{"formula": "TaTi2C2Si", "sg": "#187", "xc": "r2SCAN meta-GGA", "ΔEf [eV per atom]": -0.86}
{"formula": "VCuO4", "sg": "#74", "case": "ε = +3% along [001], all other strain components zero", "xc": "r2SCAN meta-GGA", "strain energy [meV atom⁻¹]": 1.223, "uniaxial tensile stress (negative in compression) [GPa]": 1.600}
{"formula": "Ca2ScVO6", "sg": "#87", "case": "+2% biaxial strain parallel to (001), zero out-of-plane strain", "xc": "HSE06 hybrid DFT", "computed Eg^dir [eV]": 2.800}
{"formula": "TaSiC2", "sg": "#160", "xc": "MACE-MPA-0 (machine-learned potential)", "elastic stiffness coefficient c44 [GPa]": 42.08}
{"formula": "Li2SiO3", "sg": "Cmc21", "case": "-3.6% biaxial strain in the (001) plane", "xc": "PET-MAD-S 1.6+D3(BJ) (machine-learned potential)", "V/N [Å^3/atom]": 9.1, "observed": "unstrained Li2SiO3 (Cmc21): volume = 9.83 Å³/atom (298 K, diffraction)"}
{"formula": "V2ReRu", "sg": "#225", "case": "cell parameters taken from Ta2ReRu", "xc": "GGA-PBE", "remark": "without LO-TO splitting", "top zone-centre optical mode [cm⁻¹]": 167}
{"formula": "CsLiTaNbO6", "sg": "#160", "xc": "PW91", "electron effective mass [m_e]": 1.03}
{"formula": "Ga6AlP3As4", "sg": "#160", "case": "+2% biaxial strain parallel to (0001), zero out-of-plane strain", "xc": "GGA-PBEsol", "⟨dNN⟩ [Å]": 2.421, "shortest Ga–X distance (X in the first shell) [Å]": 2.370, "maximum first-shell bond length around gallium [Å]": 2.468}
{"formula": "CuInSTe", "sg": "I212121", "case": "+2.4% shear strain between [100] and [010]", "xc": "AM05", "strain energy [meV atom⁻¹]": 1.481, "shear component of the stress tensor [GPa]": 0.783}
{"formula": "KLaTi2O6", "sg": "Fm-3m", "xc": "SevenNet-0 (machine-learned potential)", "remark": "doubtful: the cells may differ in a second way, such as a distortion that only some of them made, so their differences needn't come from the stated change", "energy relative to the Amm2 ordering [meV atom⁻¹]": 54.55}
{"formula": "Sr2CoVO6", "sg": "#123", "xc": "GGA-PBEsol", "V/N [Å^3/atom]": 10.9}
{"formula": "RuCu2", "sg": "#225", "xc": "r2SCAN meta-GGA", "total magnetic moment per atom [μB per atom]": 0.65}